Simulation summary

| Crystal | Symmetry | Method | Formation energy [eV per atom] | experimental value |
|---|---|---|---|---|
| CoNb4Se8 | P63/mmc | DFT (r2SCAN) | -0.96 | - |
| Bi3Se4 | R-3m | vdW-DF-cx | -0.31 | formation enthalpy = -204.5 kJ/mol, or -0.3028 eV/atom (powder, 298 K, EMF of concentration cells) |
| CaCuSn3 | I4mm | DFT (r2SCAN) | -0.23 | - |
| D024 TiPd3 | - | DFT (r2SCAN) | -0.66 | formation enthalpy = -260 kJ/mol (powder, direct synthesis calorimetry) |
| Mg2Rh3As3 | Immm | DFT (r2SCAN) | -0.47 | - |
| Yb2MgS4 | Fd-3m | r2SCAN+rVV10 | -1.93 | - |
| Ba3FeRu2O9 | P63/mmc | DFT (r2SCAN) | -2.16 | - |
| La12In20O47S | P1 | hybrid DFT (HSE06) | -2.29 | - |